Computed values

Formula & Space group & System & Method & Remark & Result & experimental value \\
\hline
intermetallic PtRh4Al5 & P4/m & - & DFT-PBEsol & - & volume 13.4 Å³/atom & - \\
Ba2GaO6Sb & P4/mmm & with the lattice vectors of Ba2InSbO6 & DFT-PBEsol & without LO-TO splitting & highest zone-center phonon frequency 557 cm-1 & - \\
ordered Sn0.5Si0.5Sb & R3m & - & DFT (LDA) & doubtful: differences from other cells or methods may come from unequal k-meshes, smearings or other settings; without LO-TO splitting & highest zone-center phonon frequency 385 cm-1 & - \\
Ge3PbSi2 & C222 & +3% equibiaxial strain in (010) & PET-OMAD-S (machine-learned potential) & - & volume 24.8 Å³/atom & - \\
titanium tantalum germanide TiTaGe2 & Pmm2 & - & DFT-PBE & - & density of states within about 0.2 eV of the Fermi level 0.448 states/eV per atom; mean Fermi velocity 5.716 10⁵ m/s & - \\
tin dioxide & - & two-dimensional crystal & PBE0@PBE & - & electron affinity 4.98 eV & - \\
CsLiNiF6 & F-43m & - & MACE-MPA-0 (machine-learned potential) & - & lowest optical phonon at the zone centre (negative if imaginary) -125.3 cm⁻¹ & - \\
CsCl-type ruthenium monosilicide & Pm-3m & - & DFT-PBE & - & density 8.470 g/cm³; mean distance to the nearest neighbour 2.543 Å; lattice constant a 2.936 Å; mean distance from the Si site to its 8 nearest neighbours 2.543 Å & density = 8.5 g/cm³ (β, B2), a = 2.9 Å (α, CsCl type) \\
ordered Ge0.25Si0.75O2 & P3 & +2.4% biaxial strain in (0001), no Poisson relaxation & WC & - & calculated smallest direct gap 4.718 eV & - \\
HfN & P63/mmc & - & DFT (LDA) & - & volume 11.1 Å³/atom & HfN (Fm-3m): volume = 11.53 Å³/atom (diffraction) \\
HfZr2SnO8 & P-4m2 & - & DFT-PBE & - & formation energy -2.96 eV/atom & - \\
tin titanium selenide SnTiSe4 & - & two-dimensional crystal & HSE03 & - & calculated band gap 0.00 eV & - \\